DFT results

According to DFT-PBEsol, BiSbTe3 [Pnma] has a calculated smallest direct gap of 0.368 eV.
According to DFT (LDA), Li8PbO6 [R-3] has a calculated smallest direct gap of 2.546 eV.
At the DFT-HSE06 level, Sn2ZrTiO6 [Pmm2] shows a calculated smallest direct gap of 2.683 eV.
According to DFT-HSE06, AlTaO4 [I-4m2] has a calculated smallest direct gap of 3.984 eV.
At the r²SCAN+rVV10 level, BN [P-6m2] shows a calculated smallest direct gap of 5.056 eV. In experiments on BN (hexagonal (h-BN), P63/mmc), the smallest direct gap is 6.4 eV (film, 300 K, photocurrent spectroscopy).
According to r²SCANh, BaCaZr2O6 [I-42m] (on the lattice of BaCaTi2O6) has a calculated smallest direct gap of 5.623 eV.
According to DFT-PBEsol, tetragonal HfO2 ((001)-plane biaxial strain: -2%) has a calculated smallest direct gap of 4.656 eV. As measured, unstrained HfO2 (phase not stated) has a smallest direct gap of 5.9 eV.
At the PBE0@PBE level, a sheet of PtTe2 (+0.75% uniaxial strain along a shortest lattice vector) shows a calculated smallest direct gap of 1.897 eV.
At the HSE06@PBE level, ordered Ge1.5Si1.5N4 [Cc] ((100) biaxial strain, ε∥ = -1.5%, ε⊥ = 0) shows a calculated smallest direct gap of 5.239 eV.
According to DFT-HSE06, ScGe2SbTe5 [P3m1] ((0001) biaxial strain, ε∥ = -3%, ε⊥ = 0) (remark: doubtful: the step to a band edge, which was taken from another method's bands, may not hold here) has a calculated smallest direct gap of 0.482 eV.
At the DFT-HSE06 level, pyrite-type RuS2 shows a calculated smallest direct gap of 1.934 eV. When it is measured, the smallest direct gap is 1.85 eV.
According to PBE0, In7PAs6 [R3] has a calculated smallest direct gap of 1.189 eV.
At the HSE06@PBE level, a two-dimensional (2D) nanosheet of ordered W0.5Mo0.5Se2 (-2.4% in-plane biaxial strain) (remark: doubtful: the step to a band edge, which was taken from another method's bands, may not hold here) shows a calculated smallest direct gap of 2.006 eV.
According to DFT-PBEsol, Ga2Al4PAs5 [P3m1] ([0001], [1-100] shear strain component = +1.2%) has a calculated smallest direct gap of 0.987 eV.
According to GW (G0W0@PBE), galena (PbS) has a calculated smallest direct gap of 0.672 eV. In experiments on it, the smallest direct gap is 0.41 eV (rocksalt, 300 K, direct).
According to GFN1-xTB (tight binding), ordered WS0.25Se1.75 [Cm] (uniaxial strain ε = -1.5% along [100]) has a calculated smallest direct gap of 1.546 eV.